Calculated properties

Within PBEsol+D3, InGaSeTe (R3m) (remark: doubtful: the gap is so narrow that the bands may be inverted) is found to have an average electron effective mass of 0.06 m_e. Mg4GeSiO8 (P3m1) ((0001) in-plane biaxial strain of -1.5%) was studied in DFT (LDA), where its V/N equals 10 A^3/atom. Within DFT (PBEsol), Mg2CdO3 (C2/m) ((100) in-plane biaxial strain of -1.5%) is found to have a computed E_g^dir of 2.336 eV. HfPt6Si6 (P6/mmm) (at p = 10 GPa) was studied in DFT (PBEsol), where its unit-cell edge length a equals 5.357 angstrom, its length of lattice vector c equals 7.656 angstrom, its ρ equals 13.25 g/cm3, its average nearest-neighbor distance equals 2.460 angstrom, its minimum first-shell distance around Hf equals 2.637 angstrom and its longest Hf–X distance (X = first-shell neighbor) equals 2.637 angstrom. PbSi4C5 (R3m) (uniaxial strain ε = +1% along [0001]) was studied in DFT (PBE), where its unit-cell edge length a equals 3.215 angstrom, its length of lattice vector c equals 40.37 angstrom, its ρ equals 5.233 g/cm3, its average nearest-neighbor distance equals 1.923 angstrom, its minimum first-shell distance around Si equals 1.847 angstrom and its longest Si–X distance (X = first-shell neighbor) equals 1.959 angstrom. Within r2SCAN+D3(BJ), Zr3TaTe8 (P2/m) is found to have an E_form of -0.9 eV/atom. Within DFT (PBE), NbWSe4 (Cmmm) is found to have a softest optical mode frequency at q = 0 (negative if unstable) of -25.37 cm-1. Ba2EuSi6 (P-3m1) was studied in PET-OMat-S (machine-learned potential), where its V/N equals 24 A^3/atom. MgZnO2 (Pmn21) was studied in PET-OMat-S (machine-learned potential), where its V/N equals 12 A^3/atom. Within PET-OMat-S (machine-learned potential), TaNbN2 (Imm2) ((001) in-plane biaxial strain of +0.8%) is found to have a strain-induced change in total energy of 3.234 meV/atom and an average in-plane stress (tensile positive) of 5.788 GPa. Within DFT (LDA), WTaSi2 (P-6m2) is found to have a D(E) averaged from about 0.2 eV below to about 0.2 eV above E_F of 0.462 states/eV per atom and a Fermi velocity averaged over the Fermi surface of 4.810 10⁵ m/s. Within HSE03, a free-standing 2D crystal of Ge2PBr (+2% in-plane biaxial strain) is found to have a computed E_g^dir of 1.573 eV. Within DFT (LDA), rutile hafnium oxide is found to have a bulk modulus B of 240 GPa. Measurements on HfO2 (PbCl2 type, Pnma) find a bulk modulus of 340 GPa. CeCo2GeSi (I4mm) was studied in MACE-MPA-0 (machine-learned potential), where its elastic constant C44 equals 76.19 GPa. GaAl3As4 (R3m) was studied in DFT (LDA), where its m_h* (harmonic average over directions) equals 0.184 m_e. Mn2AlO4 (Imma) ((001) in-plane biaxial strain of +1.5%) was studied in DFT (PBE), where its unit-cell edge length a equals 6.162 angstrom, its b equals 6.162 angstrom, its length of lattice vector c equals 7.953 angstrom, its ρ equals 4.418 g/cm3, its average nearest-neighbor distance equals 1.869 angstrom and its minimum first-shell distance around Mn equals 1.986 angstrom. TiNbMoSi6 (P2) was studied in DFT (PBEsol), where its V/N equals 14 A^3/atom. MoReTe4 (P-6m2) was studied in DFT (PBE), where its total magnetic moment per atom equals 0.1 Bohr magnetons per atom. Within revPBE, BaPbZr2O6 (P4/mmm) is found to have a computed E_g^dir of 3.310 eV. Within rev-vdW-DF2, boron nitride (P-6m2) ((0001) plane strained biaxially by +3%, remaining dimensions unchanged) is found to have an average nearest-neighbor distance of 1.493 angstrom, a minimum first-shell distance around N of 1.493 angstrom and a longest N–X distance (X = first-shell neighbor) of 1.493 angstrom. zinc blende gallium arsenide (F-43m) was studied in MACE-MPA-0 (machine-learned potential), where its V/N equals 24 A^3/atom. As measured, it has a volume of 22.59 Å³/atom (diffraction). VNbO4 (Cmmm) ((001) in-plane biaxial strain of +1.6%) was studied in DFT (PBEsol), where its unit-cell edge length a equals 6.674 angstrom, its b equals 6.767 angstrom, its length of lattice vector c equals 2.913 angstrom, its ρ equals 5.247 g/cm3, its average nearest-neighbor distance equals 1.983 angstrom and its minimum first-shell distance around Nb equals 2.010 angstrom. Cd2Sn2S3Te (Pmmm) was studied in RPBE, where its D(E) averaged from about 0.2 eV below to about 0.2 eV above E_F equals 0.198 states/eV per atom. Within HSE06@PBE, YInAl2N4 (Pmmm) (at p = 7.5 GPa) is found to have a computed E_g^dir of 2.663 eV.